Calculated properties

With DFT (PBEsol), we obtain for AuAg3 [R-3m] an electronic DOS in a window of about ±0.2 eV centered on the Fermi energy of 0.255 states/eV per atom and an average Fermi velocity of 13.28 10⁵ m/s.
With DFT (PBE), we obtain for TiNb2AlC2 [P3m1] an electronic DOS in a window of about ±0.4 eV centered on the Fermi energy of 0.336 states/eV per atom.
Calculations on rhombohedral Mg3ZnSnSiO8 [R3m] with r2SCAN meta-GGA yield a static k value of 10.6.
Calculations on a (001)-oriented monoclinic RuNiGeSi surface [P21] (4.7 Å thick film) with SevenNet-0 (machine-learned potential) yield a specific surface energy of 1.12 J/m^2.
With LDA+SOC, we obtain for a 2D form of rhombohedral BiSbSTe2 [R3m] (2 monolayers) (remark: doubtful) a VBM depth below vacuum of 5.08 eV.
Calculations on the (100) surface of N-melilite (Y2Si3N4O3) (3.8 Å thick film) with DFT (PBEsol) yield a calculated Eg (direct) of 2.639 eV.
With DFT (PBE), we obtain for GdCo5 [P6/mmm] a magnetic moment of 2.37 Bohr magnetons per atom. In experiments on it, the saturation moment per atom is 0.2283 μB (low-temperature experimental moment).
With DFT (PBEsol), we obtain for a (010)-oriented orthorhombic PtGe surface (3.7 Å thick film) an electronic DOS in a window of about ±0.4 eV centered on the Fermi energy of 0.344 states/eV per atom.
Calculations on P substituting for C (site 1 of 2) in 4H-SiC [P63mc] (1 in 16) with DFT (PBE) yield a calculated largest spacing between adjacent energy levels near the Fermi level of 1.133 eV and a calculated gap between the highest occupied and lowest unoccupied levels of 0.000 eV. Experiment gives undoped SiC (4H, P63mc) a band gap of 3.23 eV (300 K).
Calculations on a (11-20)-oriented trigonal Ba2CaF6 surface [P-3m1] (4.2 Å thick film) with WC yield a VBM depth below vacuum of 6.54 eV.
With WC, we obtain for a neutral selenium interstitial (Se_i) in orthorhombic ordered SnS1.5Se0.5 [Ima2] (pure-element reservoirs, 24-atom supercell) (remark: doubtful: it includes the strain energy of another functional's geometry) a defect formation energy of 0.92 eV.
With r²SCAN+rVV10, we obtain for the (001) surface of wulfenite (PbMoO4) [I41/a] (15.4 Å film) a specific surface energy of 0.49 J/m^2.
With HSEsol, we obtain for the (010) surface of Cd2Hg3Se2Te3 [Cm] (6.9 Å film) an EA of 4.06 eV.
With DFT (PBEsol), we obtain for sulfur incorporated on the phosphorus sublattice (SP) (next to 4 In) in tetragonal In2GaP3 [I-4m2] (substituted fraction x = 1/15) an energy of substitution of 0.12 eV.
Calculations on a neutral chlorine interstitial (Cl_i) in rorisite (CaFCl) [P4/nmm] (48 atoms per supercell) with DFT (PBE) yield a cell spin magnetic moment of 1 μ_B and a largest single-site spin moment (m_max) of 0.345 μ_B.
With DFT (PBEsol), we obtain for a (11-20)-oriented rhombohedral Ti2PtNiGe2 surface [R3m] (6.1 Å thick film) a work function of 4.34 eV.
Calculations on the (110) surface of BNbO4 [I41/amd] (6.5 Å film) with WC yield a VBM depth below vacuum of 7.72 eV.
With DFT (PBE), we obtain for tetragonal Cd2SiGeAs4 [I-4] an atomic volume of 25.8 Å³ per atom.
With DFT (PBE), we obtain for orthorhombic CoFe [Cmmm] a cell parameter a of 2.829 Å, a lattice constant b of 4.046 Å, a c-axis lattice parameter of 4.004 Å, a density of 8.319 g/cm³, an average nearest-neighbor distance of 2.451 Å and a shortest nearest-neighbor distance of 2.451 Å. In the lab, CoFe (phase not stated) shows a density of 8.3 g/cm³ (Permendur, nominal 50% Co).
With r2SCAN meta-GGA, we obtain for a (001)-oriented CrB-type ZrNi surface (6.0 Å thick film) (remark: doubtful: it includes the strain energy of another functional's geometry) a specific surface energy of 2.08 J/m^2.
Calculations on a (100)-oriented orthorhombic HfSnO4 surface [Cmmm] (3.4 Å thick film) with DFT (PBE) yield a work function of 6.16 eV.
Calculations on monoclinic In2AlP3 [Cc] with DFT-LDA yield a formation energy from the elements of -0.35 eV per atom.
Calculations on rhombohedral MgZnSn2O6 [R3] with rigid-ion Morse (force field) yield an elastic stiffness coefficient c44 of 47.26 GPa, a polycrystalline Poisson's ratio ν (Hill average) of 0.311, a longitudinal sound velocity vl (polycrystalline) of 6.160 km/s, a S-wave velocity of the polycrystalline material of 3.223 km/s and an elastic Debye temperature θD of 477.8 K.
With PET-OMat-S (machine-learned potential), we obtain for monoclinic GaAl5PSb5 [Pm] a formation energy from the elements of -0.19 eV per atom.